Computed values

Q: What does DFT (PBEsol) give for Co3 Fe1 Mn1 Ni3 in R-3m, no. 166 (-0.75% biaxial strain in the (0001) plane)?
A: The volume is 10.5 Å^3/atom.

Q: What does r2SCAN+rVV10 give for Fe1 Ga1 O3 in R32, no. 155 (at 4 GPa)?
A: The magnetic moment per atom is 0.00 Bohr magnetons per atom.
When Fe1 Ga1 O3 (orthorhombic Pc2_1n, Pna21) at ambient pressure is measured, the saturation moment per atom is 0.09 μB (ceramic, 5 K, vibrating sample magnetometry).